HfZr2C3 (space group P3m1), +1.6% biaxial strain in the (0001) plane, other dimensions held
functional: RS-DDH
calculated band gap: 0.76 eV

monoclinic ordered Hf0.5Zr0.5S2 (space group P2/m), uniaxial strain ∥ [010]: -2%
functional: SevenNet-0+D3(BJ) (machine-learned potential)
lowest optical phonon at the zone centre (negative if imaginary): 26.13 cm⁻¹

hexagonal SnAuBa (space group P-6m2)
functional: DFT-PBEsol
remark: doubtful: it relaxed to a cell whose proportions differ from the given one's by over 8%
resistivity times mean free path, ρλ (mean over directions): 23.50 10⁻¹⁶ Ω m²
resistivity times mean free path, ρλ (in the basal plane): 35.03 10⁻¹⁶ Ω m²
resistivity times mean free path, ρλ (along c): 14.17 10⁻¹⁶ Ω m²
Poisson's ratio (Hill average): 0.302
longitudinal speed of sound in a polycrystal: 2.808 km/s
transverse speed of sound in a polycrystal: 1.497 km/s

monoclinic ordered HgSe0.25Te0.75 (space group Pm)
functional: Stillinger-Weber (force field)
remark: without LO-TO splitting
highest zone-center phonon frequency: 201 cm⁻¹

SrRu2GeAs (space group I4mm), +3% biaxial strain in the (001) plane, other dimensions held
functional: DFT-r2SCAN
lowest optical phonon at the zone centre (negative if imaginary): 99.87 cm⁻¹

rhombohedral Cd5Mg2STe6 (space group R3m), biaxially strained by +2.4% in the (0001) plane, cell otherwise fixed
functional: DFT-HSE06
mean distance to the nearest neighbour: 2.788 Å
shortest distance from S to its first shell of neighbours: 2.452 Å
longest distance from S to its first shell of neighbours: 2.766 Å

La3Al4Ge2 (space group P-62m)
functional: DFT-PBEsol
formation energy: -0.61 eV per atom

monoclinic ordered Cd0.4Zn0.6S0.6Te0.4 (space group Cm)
functional: PET-OMat-S (machine-learned potential)
shear modulus (Hill average): 22.00 GPa
Young's modulus (Hill average): 57.57 GPa
Poisson's ratio (Hill average): 0.309
longitudinal speed of sound in a polycrystal: 4.005 km/s
transverse speed of sound in a polycrystal: 2.107 km/s
elastic Debye temperature: 237.1 K

monoclinic ordered AlP0.5As0.5 (space group P2_1/m), in the Ga2PAs lattice
functional: sX-LDA
calculated band gap: 0.61 eV

KNa2Sb (space group Fm-3m)
functional: DFT-HSE06
volume: 28.8 Å³ per atom

α-InCuSe2, uniaxial strain ∥ [110]: -0.8%
functional: DFT-r2SCAN
remark: without LO-TO splitting
highest zone-center phonon frequency: 212 cm⁻¹
observed: unstrained InCuSe2 (I-42d): highest zone-centre phonon 212 cm⁻¹ (unpolarised far-infrared reflectivity)

β-SrHN
functional: PET-MAD-S 1.6 (machine-learned potential)
formation energy: -0.82 eV per atom